DFT results

GGA-PBEsol predicts that Ag4In5(100) (C2/m, #12) (15.0 Å thick layer) has a γ_surf of 0.71 J/m2.

HSE03 predicts that TaNb3Zn4 (I4mm, #107) has a DOS near EF (about ±0.4 eV) of 0.709 states/eV per atom and an energy of mixing ΔE_mix (reference states: TaZn and NbZn, both in space group P4/nmm) of -0.193 meV atom⁻¹.

r²SCAN+D3(BJ) predicts that a sheet of Zr3S2Se3Te (Cm) (2 layers) has a calculated energy gap of 0.25 eV.

r²SCAN+rVV10 gives Mn substituting for Mg in MgCN2 (R-3m) (1 in 8) a calculated widest DOS gap near the Fermi level EF of 2.749 eV and a calculated HOMO-LUMO energy gap ΔEHL of 2.749 eV.

GGA-PBEsol gives a neutral Se vacancy (site 2 of 3) in Cd4Hg3Se3Te4 (Cm) (42-atom cell, from the pure elements) a formation enthalpy of 2.01 eV.

HISS predicts that SrAuP(001) (P213, #198) (9.8 Å thick layer) has an electron affinity (EA) of 3.45 eV.

r²SCAN gives a neutral vacant Al site (Va_Al) (site 2 of 3) in Ga2Al3BAs6 (Pm, #6) (24-atom host supercell) an average outward displacement of the defect's nearest neighbors of -0.085 Å and a maximum host-atom displacement of 0.221 Å.

GGA-PBEsol predicts that a neutral Hf vacancy (3-fold site) in Hf4C3S (R-3m) (32-atom cell) has a DOS near EF (about ±0.4 eV) of 0.151 states/eV per atom.

HSE06 predicts that the (010) surface of AgGaS2 (Pna21) (7.9 Å film) has a calculated energy gap of 2.86 eV. Experimentally, AgGaS2 (Pna21) has a band gap of 2.7 eV (nanostructure, 295 K, optical absorption).

r²SCAN gives SnGa4S7 (Pc, #7) a lattice parameter a of 7.306 Å, a lattice constant b of 6.412 Å, a cell length c of 12.50 Å and an interaxial angle β in the conventional cell of 106.4 °. As measured, it has a = 7.269, b = 6.361, c = 12.408 Å (293 K, X-ray diffraction, on the paper's own axes).

r²SCAN gives a neutral Rh-on-Ag antisite (Rh_Ag) in Rh2AgGa2 (P4/mbm, #127) (30-atom cell, chemical potentials of the pure elements) a formation enthalpy of 0.21 eV.

r²SCAN predicts that a neutral Li interstitial (Li_i) in Ba2ZrTiO6 (Fm-3m, #225) (40-atom host supercell) has a maximum host-atom displacement of 0.312 Å.

GGA-PBEsol predicts that substitutional Pt on the Pd site (Pt_Pd) (next to 8 Pd and 4 W) in WPd7 (I4/mmm, #139) (1 of 28 replaced) (remark: doubtful: it relaxed to a cell whose proportions differ from the given one's by over 8%) has a substitution energy of -0.26 eV.

TM predicts that substitutional Pd on the Au site (Pd_Au) in AuAg2 (Fddd, #70) (1 of 8 replaced) has a DOS near EF (about ±0.4 eV) of 0.309 states/eV per atom.

r²SCAN predicts that Rh2BiPS2 (P21, #4) has an E_onset (α = 10 μm⁻¹) of 1.312 eV, an optical reflectivity at a wavelength of 589 nm of 51.34 %, a real refractive index (589 nm) of 4.614, a k (589 nm) of 2.531, a real refractive index (193 nm) of 1.407 and a k (193 nm) of 1.930.

r²SCAN gives PdNi2Al3(110) (P4/mmm, #123) (4.1 Å thick layer) an E_vac − EF of 4.84 eV.

mBEEF gives CaMg5Ag2 (Immm, #71) (remark: doubtful: it includes the strain energy of another functional's geometry) a ΔHf of -0.21 eV per atom.

v2-sregTM predicts that substitutional C on the B site (C_B) (site 2 of 2) in TaNb2AlB8 (P6/mmm, #191) (1 of 32 replaced) has a DOS near EF (about ±0.4 eV) of 0.264 states/eV per atom.

HSE06+D3(BJ) predicts that a two-dimensional (2D) nanosheet of ThSe2Cl2 (C2/m, #12) (2-layer-thick film) has an electron affinity (EA) of 4.01 eV.

HSE06 predicts that V3GaN (Cmcm, #63) has a DOS near EF (about ±0.4 eV) of 0.473 states/eV per atom.

HSE06 predicts that the (100) surface of Ti4Al (Imma) (4.4 Å film) has a calculated energy gap of 0.00 eV.

HSE06 gives Ir3Co4Pt(110) (P4mm, #99) (7.5 Å thick layer) a calculated energy gap of 0.00 eV.

GGA-PBEsol predicts that the (010) surface of RuCuO4 (P21/c) (8.7 Å film) has a DOS near EF (about ±0.2 eV) of 0.563 states/eV per atom.

GGA-PBEsol predicts that a (10-11) surface slab of Y4Rh2Au (~12 Å thick, indexed on the ordered crystal's axes, outermost Y replaced by Lu) has a mean nearest-neighbour distance of 2.795 Å, a thickness excluding van der Waals radii of 11.10 Å and a separation between a replacement atom and the closest atom in the rest of the thin film of 2.710 Å.

AM05 predicts that Zr2RuOsFe2Sn2 (P-42m, #111) has a DOS near EF (about ±0.4 eV) of 0.385 states/eV per atom.

LDA gives ScMo2Al4(101) (I4/mmm, #139) (12.3 Å thick layer) an E_vac − EF of 4.73 eV.

PET-OMat-S (machine-learned potential) gives Ti2Ni3 (Cmcm, #63) a Voigt–Reuss–Hill shear modulus of 51.04 GPa, a Hill Young's modulus EH of 138.4 GPa and a νH of 0.356.

r²SCAN gives ilmenite-type zinc metastannate(0001) (9.4 Å thick layer) a mean nearest-neighbour distance of 1.978 Å, a film thickness t from the outermost nuclear positions of 7.383 Å and a shortest interatomic distance of 1.890 Å.

r²SCAN predicts that substitutional Li on the Ag site (Li_Ag) (site 2 of 5) in AgCu (P4mm, #99) (1 of 20 replaced) has a lattice parameter a of 2.849 Å, a cell length c of 17.62 Å, an average distance from the impurity site to the 13 nearest atoms of 2.825 Å and a volume change per atom of -0.536 %.

r²SCAN gives a neutral Ga interstitial in LiGaAs2O7 (C2) (33-atom cell, from the pure elements) a formation enthalpy of 2.13 eV.

BEEF-vdW gives Au2Al(010) (Cmc21, #36) (8.9 Å thick layer) an E_vac − EF of 4.85 eV.

r²SCAN+D3(BJ) predicts that a neutral H interstitial in K2RuO2F4 (C2/m) (36-atom cell) has a total spin moment per cell of 1 μ_B and a maximum spin magnetic moment on a single atom of 0.471 μ_B.